First-principles data

GFN1-xTB (tight binding) predicts that GaAs (R-3m) has an average volume per atom of 25.5 Å³ per atom. Experimentally, GaAs (F-43m) has a volume of 22.59 Å³/atom (diffraction). SevenNet-l3i5 (machine-learned potential) predicts that PtIrNiAl (R3m) (remark: without LO-TO splitting) has a maximum zone-center phonon frequency (no LO-TO splitting) of 380 cm-1. HSE06 predicts that VWS2Te2 (#156) (on the lattice of WMoS2Te2) has a computed E_gap of 0.00 eV. PBE+U gives GdPdGa (Pbcm) an average volume per atom of 20.5 Å³ per atom. r2SCAN+rVV10 predicts that a freestanding sheet of GeSe (+0.75% biaxial strain in its plane) has an effective mass of electrons of 0.19 mₑ. GGA-PBE gives Zr3HfO8 (#25) (+0.8% biaxial strain in the (100) plane) a computed E_gap of 4.14 eV. r²SCAN predicts that SrCa (P4/mmm) (remark: without LO-TO splitting) has a maximum zone-center phonon frequency (no LO-TO splitting) of 137 cm-1. GGA-PBEsol gives Ti3HfO8 (#8) (-1.5% biaxial strain in the (100) plane, other dimensions held) a computed E_gap of 2.85 eV.